Calculated properties

crystal, symmetry, case, functional, V/N [Å³ per atom], experimental value
In3Cu5O4, Pm, -, DFT (PBE), 18, -
Zr4WSi5, R-3m, -, DFT (r2SCAN), 19, -
ordered W0.6Mo0.4, Fmmm, (100)-plane biaxial strain: -2.4%, DFT (PBE), 16, -
Li3As2SbO6, C2/m, -, DFT (PBE), 12, -
Al2YLaO6, P-3m1, -, MACE-MPA-0+D3(BJ) (machine-learned potential), 13, -
HgMg2SeTe2, P3m1, -, DFT (PBEsol), 31, -
SnZrCa2O6, P4/mmm, under 10 GPa, rigid-ion Morse (force field), 13, -
TaNb3C4, R-3m, -, MACE-MPA-0 (machine-learned potential), 11, -
SnHfO4, Cmmm, (001)-plane biaxial strain: -1.5%, DFT (LDA), 12, -
Hf2TiO6, Immm, -, DFT (r2SCAN), 10, -
W3Ag, P2/m, at 2.5 GPa, EAM (force field), 17, -
MgBaC2O6, R-3m, (10-10)-plane biaxial strain: +1.5%, PET-OMAD-S (machine-learned potential), 12, unstrained MgBaC2O6 (R-3m): volume = 12.21 Å³/atom (diffraction)